Within r2SCAN, Os5Ir4C (space group P-6m2) is found to have a volume of 13.3 Å3/atom. Within r2SCAN, TaO2F (tantalum dioxyfluoride) (space group P3121) is found to have a volume of 15.0 Å3/atom. BiPbTl3 (space group I4mm) was studied in r2SCAN+rVV10, where its volume equals 30.2 Å3/atom. PdMgLi2O3 (space group Pmm2) was studied in r2SCAN, where its volume equals 10.6 Å3/atom. Within r2SCAN, BiCl (bismuth monochloride) (space group C2/m) is found to have a volume of 33.2 Å3/atom. Cs4Sn7Sb12 (space group P-43n) was studied in r2SCAN+rVV10, where its volume equals 34.3 Å3/atom. Within PBEsol, 1T-titanium diselenide is found to have a volume of 20.8 Å3/atom. Measurements on TiSe2 (P-3m1) find a volume of 21.60 Å³/atom (diffraction). PtThGe (space group P63mc) was studied in r2SCAN, where its volume equals 21.9 Å3/atom. Within r2SCAN, Ir4Ni2Lu3B3 (space group C222) is found to have a volume of 14.4 Å3/atom. Be2ZnS3 (space group Cc) was studied in r2SCAN, where its volume equals 16.0 Å3/atom. Within r2SCAN, OsSc3Y3Te2 (space group P-62m) is found to have a volume of 24.7 Å3/atom. W2B (ditungsten boride) (space group I4/mcm) was studied in r2SCAN, where its volume equals 12.3 Å3/atom. When it is measured, the volume is 12.26 Å³/atom (diffraction). Y3InSb4O16 (space group P2/c) was studied in HSE06, where its volume equals 12.5 Å3/atom. Within r2SCAN, La2CBr (space group R-3m) is found to have a volume of 25.1 Å3/atom. TcIrSn4 (space group P4/mmm) was studied in PBE, where its volume equals 22.4 Å3/atom. Be2IrOsSi (space group P4/nmm) was studied in r2SCAN, where its volume equals 11.4 Å3/atom.